DFT results

Sc2GaAlO6 [Cm] by B3LYP → theoretical smallest valence-to-conduction band gap at the same k-point 4.854 eV
HfPtS4 [P2/m], -3.6% biaxial strain in the (100) plane by GW (G0W0@PBE) → theoretical smallest valence-to-conduction band gap at the same k-point 1.495 eV
WMo3S3Se5 [P3m1], +1.6% biaxial strain in the (0001) plane by HSE06@PBE → theoretical smallest valence-to-conduction band gap at the same k-point 1.887 eV
Re2MoS5Se, sheet by GLLB-SC → theoretical smallest valence-to-conduction band gap at the same k-point 0.870 eV
trigonal Al₂In₃ScN₆ [P3m1, No. 156], +4.5% [0001] uniaxial strain, lateral dimensions fixed by PBEsol → theoretical smallest valence-to-conduction band gap at the same k-point 0.489 eV
tetragonal GaAl₂BAs₄ [P4̄2m, No. 111], -1.2% isotropic strain within the (001) plane by LDA → theoretical smallest valence-to-conduction band gap at the same k-point 1.253 eV
trigonal ordered In₀.₂₅Ga₀.₇₅Te [P3m1, No. 156] by GW (G0W0@PBEsol) (remark: doubtful: the step to a band edge, which was taken from another method's bands, may not hold here) → theoretical smallest valence-to-conduction band gap at the same k-point 0.816 eV
trigonal AlInScN₃ [P3m1, No. 156], [11̄00] axis strained uniaxially by -1.5% by HSE06 → theoretical smallest valence-to-conduction band gap at the same k-point 3.482 eV
rhombohedral BiFeO3 [R3c], -2.25% biaxial strain in the (0001) plane by PBE (remark: doubtful) → theoretical smallest valence-to-conduction band gap at the same k-point 1.002 eV
ordered MoSe₀.₅Te₁.₅, free-standing 2D crystal by HSE06@PBE → theoretical smallest valence-to-conduction band gap at the same k-point 1.573 eV
AgCl [F-43m], +3% uniaxial strain along [110], other dimensions held by HSE06@PBE → theoretical smallest valence-to-conduction band gap at the same k-point 2.771 eV [experimental value: unstrained AgCl (Fm-3m): smallest direct gap 5.1 eV (roughly, at an unstated temperature, from the absorption edge)]
cubic aluminium nitride [F4̄3m, No. 216], [001] axis strained uniaxially by +2% by PBE0+D4 → theoretical smallest valence-to-conduction band gap at the same k-point 5.960 eV [experimental value: AlN (F-43m): smallest direct gap 5.93 eV (film, spectroscopic ellipsometry)]